At the PBE level, Ti3Fe9Si4 (space group Pm-3m) shows a volume per atom of 11 Å³ per atom.

At the r2SCAN level, SnSi4Se2S4 (space group #119) shows a mass density of 2.70 g/cm3, an E_compound − E_competing phases of 88 meV/atom and an atomisation energy per atom of 4.01 eV/atom.

According to PBE, KAlS2 (space group I-4m2) has a mass density of 2.33 g/cm3, an E_compound − E_competing phases of 45 meV/atom and an atomisation energy per atom of 3.84 eV/atom.

According to r²SCAN+rVV10, SrUF6 (strontium uranium fluoride) (space group #84) has an E_form of -4.1 eV/atom.

According to a learned potential, on a structure that the potential relaxed and DFT didn't, BaCoN (barium cobalt nitride) (space group #63) has an equilibrium volume V0 from ML force field relaxation only (no DFT relaxation) of 20.87 Å³ per atom, a formation energy from a machine-learning potential on its own relaxed structure without DFT relaxation of -0.440 eV/atom and a ΔE_MLIP vs. competing phases (MLIP-relaxed, not DFT-relaxed) of 28 meV/atom.

At the r²SCAN+rVV10 level, Ta11W3Pt2S2 (tantalum tungsten platinum sulfide) (space group #99) shows a total magnetic moment per atom of 0.0 Bohr magnetons per atom.

According to r2SCAN, CuZr3S6 (copper zirconium sulfide) (space group #1) has a volume per atom of 21 Å³ per atom.

At the r2SCAN level, RbMnTi2O6 (rubidium manganese titanium oxide) (space group #71) shows a volume per atom of 14 Å³ per atom.

At the r2SCAN level, Cs2GeF6 (space group Fm-3m) shows a volume per atom of 20 Å³ per atom. In experiments on Cs2GeF6 (Fm-3m), the volume is 20.18 Å³/atom (diffraction).

According to r2SCAN, NaLiMgSi (space group F-43m) has an E_form of -0.1 eV/atom.

At the r²SCAN+rVV10 level, Bi2KO3Cl (space group #183) shows an E_form of -1.5 eV/atom.

According to HSE06, tetragonal lanthanum oxychloride (space group #129) has a theoretical VBM–CBM gap of 5.7 eV.

At the optB86b-vdW level, the Li-Pd compound Li2Pd (space group #225) shows a total magnetic moment per atom of 0.0 Bohr magnetons per atom.

According to r2SCAN, SrP2O4F4 (space group C2/c) has a volume per atom of 12 Å³ per atom.

At the r2SCAN level, GdRh2Si2 (gadolinium rhodium silicide) (space group #139) shows a largest atom-resolved magnetic moment of 7.14 Bohr magnetons, a saturation magnetisation μ_0M_s of 0.00 T, a magnitude of the spin polarization at the Fermi level of 0.0 % and an energy advantage of parallel spin alignment over the best alternative arrangement of -34 meV per magnetic atom.

At the r2SCAN level, MoFeAl4 (space group P6422) shows a mass density of 4.98 g/cm3, an E_compound − E_competing phases of 151 meV/atom, an atomisation energy per atom of 4.28 eV/atom and a DOS at the Fermi level of 0.51 per eV per atom.

According to PBE, tellurium trioxide (TeO3) (space group #155) has a total magnetic moment per atom of 0.0 Bohr magnetons per atom.

According to r²SCAN+U, Sr2MnTeO6 (space group I4/m) has an E_form of -2.4 eV/atom.

At the GW (G₀W₀@r²SCAN) level, Na2TiO3 (space group C2/c) shows a theoretical VBM–CBM gap of 5.6 eV.

According to r²SCAN+U, Cs2TlNiO4 (cesium thallium nickel oxide) (space group #39) has a largest atom-resolved magnetic moment of 1.83 Bohr magnetons, a saturation magnetisation μ_0M_s of 0.00 T and an energy advantage of parallel spin alignment over the best alternative arrangement of -112 meV per magnetic atom.

At the r²SCAN+rVV10 level, Ba3Se4I2 (space group #15) shows a volume per atom of 36 Å³ per atom.

At the r2SCAN level, the Hf-Ni-Pd-Al compound Hf3NiPd2Al3 (space group #189) shows a shear modulus μ of 77 GPa and a Young's modulus (Y) of 198 GPa.

According to r²SCAN+D4, ZrTa2Te6 (zirconium tantalum telluride) (space group #162) has an E_compound − E_competing phases of 43 meV/atom and a DOS at the Fermi level of 0.57 per eV per atom.

At the r²SCAN+U level, Ag2Fe3O2F7 (space group Ima2) shows a volume per atom of 13 Å³ per atom.

According to the Hubbard-I limit (on PBEsol, with multiplets scaled to measurement), RbNdBeO3 (space group P63/mmc) has a f-ion valence in the Hubbard-I approximation of 3 and a valence-band-to-f charge-transfer energy in the Hubbard-I approximation of 5.1 eV.

At the r2SCAN level, Ti2OTe2 (space group #139) shows a largest atom-resolved magnetic moment of 0.49 Bohr magnetons, a saturation magnetisation μ_0M_s of 0.00 T and an energy advantage of parallel spin alignment over the best alternative arrangement of -24 meV per magnetic atom.

At the r²SCAN+rVV10 level, RbAgGe2S5 (space group P2221) shows a mass density of 3.88 g/cm3, an E_compound − E_competing phases of 32 meV/atom and an atomisation energy per atom of 3.65 eV/atom.

At the r2SCAN level, cesium hexachlororhenate (Cs2ReCl6) (space group #225) shows a theoretical direct gap Eg^dir of 2.06 eV.

According to r2SCAN, AgMgO2 (space group I4/mcm) has a maximal altermagnetic spin-splitting energy of 0.03 eV, an average AM spin splitting of 0.007 eV and an energy of the lowest non-altermagnetic order relative to the lowest altermagnetic order of 7.0 meV per magnetic atom.

According to r²SCAN+D4, W3TeI4 (space group P-1) has an E_form of -0.1 eV/atom.

At the r2SCAN level, Hf2Ni (space group Pnma) shows a compression modulus of 137 GPa.

According to r²SCAN+rVV10, Cs3GaCl6 (cesium gallium chloride) (space group #20) has a mass density of 3.50 g/cm3, an E_compound − E_competing phases of 80 meV/atom and an atomisation energy per atom of 3.29 eV/atom.